First-principles data

Calculations on Al5As2Sb3 (space group I-4m2) (+1% biaxial strain in the (001) plane) with DFT (PBEsol) yield a volume of 26.9 Å³ per atom.
With DFT (r2SCAN), we obtain for BaSeBr (space group #71) a volume of 37.0 Å³ per atom.
With PBEsol on HSE06 bands with spin–orbit coupling, we obtain for WZ InP (under uniaxial strain of +0.5% in the [1-100] direction) an electron mobility at 300 K (mean over directions) of 3684 cm²/(V s), an electron mobility at 300 K (along the stress) of 3542 cm²/(V s), an electron mobility at 300 K (across the stress, on average) of 3754 cm²/(V s), a hole mobility at 300 K (mean over directions) of 162.0 cm²/(V s), a hole mobility at 300 K (along the stress) of 118.9 cm²/(V s) and a hole mobility at 300 K (across the stress, on average) of 183.6 cm²/(V s). Experiment gives unstrained InP (F-43m) a hole mobility of 150 cm²/(V s) (295 K). Experiment gives unstrained InP (sphalerite, F-43m) an electron mobility of 4600 cm²/(V s) (298 K).
Calculations on Nb<sub>8</sub>Hf (space group #139) with SCAN+rVV10 yield a density of states within about 0.2 eV of the Fermi level of 1.430 states/eV per atom.
With DFT (r2SCAN), we obtain for ordered Mg<sub>0.5</sub>Hg<sub>0.5</sub>S (space group #59) (using the MgCdS<sub>2</sub> cell parameters) a mean distance to the nearest neighbour of 2.601 Å and a mean distance from the Hg site to its 6 nearest neighbours of 2.729 Å.
Calculations on BaMgPt<sub>2</sub>In (space group #119) with DFT (PBEsol) yield a volume of 22.8 Å³ per atom.
With DFT (r2SCAN), we obtain for Pb2MgS2Se (space group P-3m1) a volume of 24.5 Å³ per atom.
With HSEsol, we obtain for BaCa<sub>4</sub>Cd (space group #123) ((001) in-plane biaxial strain of -1.5%) a lowest optical phonon at the zone centre (negative if imaginary) of 37.11 cm⁻¹.
Calculations on Sn3SiGe4 (space group Cm) (+3% uniaxial strain along [001], other dimensions held) with PET-OMat-S (machine-learned potential) yield a lowest optical phonon at the zone centre (negative if imaginary) of 39.18 cm⁻¹.
Calculations on Rb<sub>2</sub>PdF<sub>2</sub>Cl<sub>2</sub> (space group #25) with PET-MAD-S 1.6 (machine-learned potential) yield a volume of 25.4 Å³ per atom.
With hybrid DFT (HSE06), we obtain for Mg<sub>3</sub>ZrTi<sub>2</sub>Pd<sub>6</sub> (space group #71) a density of states within about 0.4 eV of the Fermi level of 0.575 states/eV per atom.
Calculations on YRuGa (space group #187) with hybrid DFT (HSE06) yield a calculated band gap of 0.00 eV.